Hf$_3$Co$_2$Ni$_2$Si$_5$ (hafnium cobalt nickel silicide) (space group Pmm2), under 12 GPa by r2SCAN meta-GGA -> lattice constant a 3.878 Å, lattice constant b 7.867 Å, lattice constant c 5.600 Å, density 8.856 g/cm³, mean distance to the nearest neighbour 2.328 Å, shortest distance from Si to its first shell of neighbours 2.249 Å
zircon LuVO$_4$, (001) plane strained biaxially by +3% by PET-MAD-S 1.6 (machine-learned potential) -> volume 13 Å³/atom; vs expt.: unstrained LuVO4 (I41/amd): volume = 12.80 Å³/atom (298 K, diffraction)
Sc$_6$AlGaO (scandium aluminum gallium oxide) (space group P4/nmm) by optB88-vdW (remark: doubtful: it includes the strain energy of another functional's geometry) -> energy of formation -1.0 eV/atom
ordered NiGe$_{0.25}$Si$_{0.75}$ (space group P4mm) by MACE-MPA-0 (machine-learned potential) (remark: without LO-TO splitting) -> top optical phonon 337 cm-1
B1 YP by r2SCAN meta-GGA -> density of states within about 0.2 eV of the Fermi level 0.074 states/eV per atom, shear modulus (Hill average) 64.47 GPa, Young's modulus (Hill average) 156.3 GPa, elastic constant C11 208.0 GPa, elastic constant C12 31.62 GPa, elastic constant C44 52.18 GPa
MnWN2 (space group P63/mmc) by DFT-LDA -> elastic constant C33 656.4 GPa, elastic constant C44 175.3 GPa, largest spin moment on one atom 1.979 μB, magnetocrystalline anisotropy (positive for an easy axis) -0.237 meV/atom, magnetocrystalline anisotropy per volume (positive for an easy axis) -4.251 MJ/m³, orbital moment of the most magnetic element 0.030 μB
Ca$_3$LuNP$_2$ (space group Immm) by HSE06 hybrid DFT -> computed smallest direct gap 1.470 eV
MgCdBeZnS4 (space group I-4) by HSE06 hybrid DFT -> computed smallest direct gap 3.643 eV